DFT results

| crystal | space group | measured | method | remark | result |
|---|---|---|---|---|---|
| AlScSr2O5(0 1 1) | Ima2 | - | r2SCAN meta-GGA | may be polar | surface formation energy 1.45 J m-2 |
| Ba4Fe4MoO32S7 | P1 | - | r²SCAN+U | - | D_calc 3.97 g/cm³ |
| Ti4Pb6Rb6Si2O21 | P-31m | - | r2SCAN meta-GGA | - | ε_elec from r2SCAN 3.53 |
| wurtzstannite MnCu2GeSe4 | - | band gap = 1.48 eV | HSE06 hybrid DFT | - | computed minimum direct energy gap 1.32 eV |